Simulation summary

In in Pm-3m by WC+SOC => D(E) averaged from about 0.2 eV below to about 0.2 eV above E_F 0.564 states/eV per atom, mean Fermi velocity ⟨v_F⟩ 12.91 10⁵ m/s
titanium dioxide in P4_2/nmc, no. 137 by MACE-MPA-0 (machine-learned potential) (remark: doubtful: the cell is unstable against strain in DFT) => single-crystal elastic constant C11 51.49 GPa, single-crystal elastic constant C12 420.4 GPa, single-crystal elastic constant C13 36.61 GPa, single-crystal elastic constant C33 83.24 GPa, single-crystal elastic constant C44 -153.2 GPa
ordered Si0.5Sn0.5 in P6_3mc, no. 186 by HSE => calculated E_g (direct) 0.729 eV
ScInCu2O4 in P-3m1, no. 164, in the Cu2InAlO4 lattice by r²SCAN => softest optical mode frequency at q = 0 (negative if unstable) 27.14 cm-1
ordered Mg0.2Cd0.2Zn0.6S in R3m, no. 160 by DFT-LDA (remark: doubtful: it includes the strain energy of another functional's geometry) => formation energy per atom -0.9 eV atom⁻¹
HfWTiN3 in Imm2 by vdW-DF-C09 => volume 10 A^3/atom
barium aluminum tantalate in Fm-3m, no. 225 by GW (G0W0 from PBE) => calculated electronic band gap 5.1 eV
ordered In0.2Ga0.8P0.4Sb0.6 in R3m, no. 160 by r²SCAN (remark: doubtful: it includes the strain energy of another functional's geometry) => formation energy per atom -0.3 eV atom⁻¹
GaB12C2 in R-3m, no. 166, under uniaxial strain of +2.4% in the [0001] direction by MACE-MPA-0 (machine-learned potential) => volume 8 A^3/atom
V2SnPtSe8 in P3m1, no. 156, (0001) plane strained biaxially by +2%, remaining dimensions unchanged by rev-vdW-DF2 => net spin moment 0.2 μB/atom
AlInSc4N6 in Cm, no. 8 by GGA-PBEsol => shortest In–neighbor distance in the first coordination shell 2.256 angstrom, longest In–neighbour distance in the first coordination sphere 2.301 angstrom
Ga2CuInO4 in P-6m2, no. 187, (10-10) biaxial strain, ε = -0.8% by GGA-PBEsol => unit cell dimension c 12.15 angstrom, density 6.777 g/cc, average distance from each atom to its closest neighbor 1.961 angstrom, shortest O–neighbor distance in the first coordination shell 1.832 angstrom, longest O–neighbour distance in the first coordination sphere 2.234 angstrom, lattice strain Δd/d_0 of the (10-10) planes 0.541 %
YInAl2O6 in R32 by GGA-PBEsol => CBM effective mass 0.35 m₀
AuAgK4SbAs in Cm, no. 8, (001) biaxial strain, ε = -0.75% by B3PW91 => calculated E_g (direct) 2.116 eV
mercurous iodide in P6_3mc, no. 186 by rSCAN (remark: doubtful: it includes the strain energy of another functional's geometry) => energy relative to the I4/mmm phase 305.3 meV atom⁻¹
Zn2SSe in P3m1, +1% biaxial strain in the (11-20) plane by GGA-PBEsol => CBM effective mass 0.13 m₀
ordered In0.5Sc0.5N in P4/mmm, no. 123 by SevenNet-l3i5 (machine-learned potential) => formation energy per atom -0.8 eV atom⁻¹
Al2Ta3C3Si2 in R3m, no. 160 by SevenNet-0 (machine-learned potential) => volume 13 A^3/atom
SiS2 in Ibam, at 8 GPa by HSE06@PBE => calculated E_g (direct) 3.205 eV
cubic STO, under uniaxial strain of -1.2% in the [110] direction by GGA-PBEsol => CBM effective mass 0.54 m₀; vs experiment: SrTiO3 (Pm-3m): electron mass 1.5 mₑ (a cyclotron mass, at a low temperature, by quantum oscillations, on electron-doped single crystals)
ordered Sc0.5Ga0.5N in P4/mmm, no. 123, under 6 GPa by DFT-LDA => volume 10 A^3/atom
SnGeSi4 in P3m1, no. 156, under uniaxial strain of -0.75% in the [1-100] direction by GFN1-xTB (tight binding) => E_strain 0.358 meV atom⁻¹, uniaxial tensile stress (negative in compression) -0.643 GPa
ordered Hf0.25Zr0.5Ti0.25S2 in Amm2, no. 38 by GGA-PBEsol => density 4.010 g/cc, average distance from each atom to its closest neighbor 2.419 angstrom, unit cell dimension a 3.569 angstrom, cell length b 9.927 angstrom, unit cell dimension c 15.55 angstrom, mean S-site bond distance (CN = 2) 2.456 angstrom
Mg4H7F in Amm2, no. 38 by GGA-PBEsol (remark: without LO-TO splitting) => highest Γ-point phonon frequency 1469 cm-1